First-principles data

Ba2CaTeO6 (Fm-3m)
functional: a hybrid's calculation of manganese's light (HSE06 ΔSCF on r2SCAN+U's structure, scaled to measurement)
luminescence energy of divalent manganese: 2.35 eV

Bi1 Cd2 O6 P1 (Cc, no. 9)
functional: a hybrid's calculation of manganese's light (HSE06 ΔSCF on r2SCAN+U's structure, scaled to measurement)
luminescence energy of divalent manganese: 1.84 eV